DFT results

rock-salt NaBr (Fm-3m) was studied in r2SCAN, where its static dielectric constant ε0 equals 6.1. In experiments on NaBr (Fm-3m), the static permittivity is 6.44 (298 K, at 1.6 kHz).
T′-Nd₂CuO₄ was studied in HSE06, where its static dielectric constant ε0 equals 16.7. Experimentally, it has a static permittivity of 19.3 (single crystal, in the basal plane, 300 K, infrared reflectance).
Within r2SCAN, fluorite CeO₂ is found to have a static dielectric constant ε0 of 28.1. When CeO2 (Fm-3m) is measured, the static permittivity is 21.2.
α-Al₂O₃ (R-3c) was studied in RPBE, where its static dielectric constant ε0 equals 11.4. Experiment gives it a static permittivity of 9 (substrate ceramic, at 1 MHz).
langasite-type Sr₃Ga₃TaSi₂O₁₄ was studied in BLYP, where its static dielectric constant ε0 equals 15.0. In the lab, it shows a static permittivity of 17.9 (Ca3Ga2Ge4O14 type, single crystal, along c).
Within HSEsol, 2H-MoSe2 (P63/mmc) is found to have a static dielectric constant ε0 of 12.3. Experimentally, it has a static permittivity of 17.8 (2H, in the basal plane, infrared reflectivity).
BaSm₂ZnO₅ (Pnma) was studied in r2SCAN0, where its static dielectric constant ε0 equals 20.0. Measurements on BaSm2ZnO5 (Pnma) find a static permittivity of 19.5 (ceramic, microwave frequency).
Within r2SCAN+rVV10, α-CsCl (Pm-3m) is found to have a static dielectric constant ε0 of 6.7. Measurements on it find a static permittivity of 7.2 (table mostly at 300 K).